First-principles data

With r2SCAN+U, we obtain for Sr2CrO4 (space group P2_1/c, No. 14) a volume per atom of 15 Å3/atom. In experiments on Sr2CrO4 (Pna21), the volume is 14.80 Å³/atom (diffraction). With DFT (r2SCAN), we obtain for Ta12O29 (space group C2/m, No. 12) an orbital-resolved DOS at E_F for Ta 5d (eV⁻¹ per Ta atom) of 0.68 and an orbital-resolved DOS at E_F for O 2p (eV⁻¹ per O atom) of 0.019. With r2SCAN+rVV10, we obtain for SrCaNiZn (space group R3m, No. 160) an ε′(633 nm) of -7.7 and an Im(ε) at 633 nm of 11. With DFT (r2SCAN), we obtain for Zr4VNi4P4 (space group I4/m, No. 87) an ε′(633 nm) of 2.0 and an Im(ε) at 633 nm of 15.